DFT results

Mn3Fe3Ga2 intermetallic in #187 | DFT-r2SCAN | bulk elastic modulus 95 GPa
cubic AgNbO3 | DFT-r2SCAN (remark: without LO-TO splitting) | highest optical phonon frequency at Γ 500 cm^-1
orthorhombic In2Mo3O12 | r²SCAN with independent particles and HSE06's gap | Abbe number 29.7 | spread in the absorption edge across light polarizations 0.03 eV | ion-clamped dielectric constant within the independent-particle approximation (IPA) 3.29 | maximum theoretical power conversion efficiency (PCE) of a solar absorber layer 500 nm thick 0.0 % | optical absorption coefficient α at 589 nm 0.00 per μm
Ag6MnTaSe8 in F-43m | DFT-r2SCAN | bulk elastic modulus 21 GPa
hafnium zirconium carbide Hf3ZrC2 in #166 | Eliashberg theory (on r²SCAN's linear response, with PBEsol's spin-orbit correction) | r2SCAN electronic specific heat coefficient γ, including any spin-orbit correction 11.58 mJ/(mol K²) | Tc (anisotropic Eliashberg, r2SCAN, any SOC correction included) 0.6 K | electron-phonon coupling constant λ 0.43 | superconducting critical temperature Tc from the isotropic Eliashberg equations 0.5 K | defect-free London length λL calculated with r2SCAN, including the spin-orbit correction if any 67 nm | clean-limit coherence length (r2SCAN, with any SOC correction) 675 nm
lanthanum copper germanide La2Cu5Ge3 in #99 | DFT-r2SCAN | bulk elastic modulus 101 GPa
As4Ba3Ge2 in #14 | r²SCAN+rVV10 | bulk elastic modulus 43 GPa
Hg3S2Se in #44 | DFT-r2SCAN | shear modulus μ 14 GPa | Young's modulus of elasticity 39 GPa
ScTaC2 in R-3m | the Boltzmann equation for a metal (r²SCAN, scaled by Ziman's formula, with PBEsol's spin-orbit correction) | phonon-limited electrical resistivity at 77 K from the Ziman formula 2.05 μΩ·cm
magnesium nickel germanide MgNiGe in #62, (301) slab, no spin | DFT-r2SCAN | surface energy 1.26 J m⁻²
FeSi-type RuSi in P213 | PBEsol, with the gap widened to HSE06's | electronic dielectric constant with a scissor shift to the HSE06 band gap 29.9 | static relative permittivity εr with the bandgap opened to match HSE06 45.7
orthorhombic GeS in Pnma | HSE06+D3 | cell volume per atom 21.2 A^3/atom; vs measured: volume 20.48 Å³/atom (diffraction)
silver indium telluride AgInTe2 in #122 | HSE06+D3 | calculated min. direct gap 1.12 eV | calculated SOC-corrected band gap 0.88 eV | crystallographic density Dx 6.14 g/cc | energy relative to competing phases -11 meV/atom; vs measured: smallest direct gap 1.12 eV (300 K, absorption), band gap 0.96 eV (chalcopyrite), density 6.12 g/cm³ (chalcopyrite, X-ray)
GaGeO3 in #162 | Boltzmann equation in the hybrid HSE06 | relative coherence contribution to the lattice thermal conductivity at 300 K (BTE, HSE06) 1.62 % | lattice thermal conductivity anisotropy ratio κ_max/κ_min at 300 K (BTE, HSE06) 1.42 | smallest eigenvalue of the HSE06 κl tensor at 300 K 20.26 W/m·K | average phonon broadening relative to mode frequency at 300 K from the BTE with the HSE06 hybrid functional 1.29 % | average lattice thermal conductivity at 300 K from the Boltzmann transport equation (HSE06) 25.89 W/m·K
copper gallium tin sulfide CuGaSnS4 in #82, temperature: 300 | DFT-PBEsol | lattice thermal conductivity along the most conductive direction at 300 K from the Boltzmann transport equation with PBEsol 11.16 W/m·K | average κL at 300 K without isotope scattering (PBEsol, phonon BTE) 9.37 W/m·K | four-phonon scattering fraction for heat-carrying phonons at 300 K (BTE, PBEsol) 15.3 % | mean free path at which the normalised cumulative κph reaches 0.5 at 300 K in PBEsol BTE calculations 118.5 nm | κ_lat (a axis, 300 K, PBEsol BTE) 8.10 W/m·K | lattice thermal conductivity along the b axis at 300 K from the Boltzmann transport equation with PBEsol 8.10 W/m·K
La2Cu2Sn intermetallic in #65 | DFT-r2SCAN | cell volume per atom 24.3 A^3/atom
ClFeO in #59 | r²SCAN+U+rVV10 | bulk elastic modulus 44 GPa; vs measured: bulk modulus 45 GPa (ClFeO type, 6 K, XRD equation of state)
indium aluminum antimonide InAlSb2 in #115 | G0W0@r²SCAN (with r²SCAN's spin-orbit coupling added) | calculated lowest direct energy gap at the G0W0 level including spin–orbit interaction 1.08 eV | calculated energy of the minimum direct gap above Eg in G₀W₀ with SO coupling 0.00 eV
HfNbFe4 in F-43m, (311) surface | DFT-r2SCAN | surface energy 2.64 J m⁻²
lithium manganese oxide LiMnO2 in #59 | r²SCAN+U | magnetic moment 0.00 μ_B/atom
VNi5Cu2 intermetallic in #139 | DFT-r2SCAN | formation enthalpy -0.09 eV per atom
SC16 AsGa in #205 | r²SCAN, with independent particles | imaginary part of the film's refractive index at 193 nm 2.67 | n (film, λ = 193 nm) 1.21 | thickness for OD 3 at 193 nm 41 nm
Mg2HgTe3 in Cc | HSEsol | formation enthalpy -0.76 eV per atom
tetragonal As2O5 | r²SCAN+rVV10 | cell volume per atom 12.1 A^3/atom; vs measured: As2O5 (P212121): volume 12.07 Å³/atom (diffraction)